Simulation summary

According to PET-OMat-S (machine-learned potential), TiWNbC₂ (R3m) has a C44 of 115.4 GPa, a VRH Poisson's ratio of 0.266, a speed of sound (longitudinal, polycrystalline) of 6.529 km/s, a vt (polycrystal) of 3.684 km/s and a θD from elastic constants of 529.0 K.

According to PET-OMAD-S (machine-learned potential), PdGe (P2₁3) has an average volume per atom of 15 Å³/atom. As measured, PdGe (Pnma) has a volume of 15.75 Å³/atom (diffraction).

At the PET-OMat-S (machine-learned potential) level, RuNiSi₄ (R3̄m) shows a bulk modulus B0 of 150 GPa.

According to DFT-LDA, Sc₄C₃N (Pm3̄m) has a mean density of states in a window of roughly ±0.2 eV centred on EF of 0.570 states/eV per atom.

At the GGA-PBEsol level, In₂ScAlO₆ (R3̄) shows an average volume per atom of 11 Å³/atom.

At the GGA-PBEsol level, B2 VMn shows an average volume per atom of 11 Å³/atom. In experiments on it, the volume is 12.19 Å³/atom (diffraction).

According to DFT-LDA, CaZn₂PBi (Pmmm) has a mean density of states in a window of roughly ±0.2 eV centred on EF of 0.205 states/eV per atom.

At the GGA-PBEsol level, Mg7PbSe6Te2 (Amm2) (-2.4% uniaxial strain along [001]) shows a lattice constant a of 4.373 Å, a cell parameter along the b axis of 17.65 Å, a c of 12.08 Å, a crystallographic density Dx of 3.943 g/cc, an average nearest-neighbor distance ⟨dNN⟩ of 2.614 Å and a d_min(Se–first shell) of 2.549 Å.

At the DFT-LDA level, Ti₂Se₃S (Cm) shows an average volume per atom of 19 Å³/atom.

At the GGA-PBE level, RuCoRh (I4mm) (remark: doubtful) shows a total magnetic moment per atom of 0.3 μB/atom.

At the rigid-ion Morse (force field) level, SnSiO₄ (P2₁/c) (at a pressure of 2 GPa) shows an average volume per atom of 10 Å³/atom.

According to MACE-MPA-0 (machine-learned potential), HfCo4Al8 (I4/mmm) has an E_f of -0.5 eV/atom.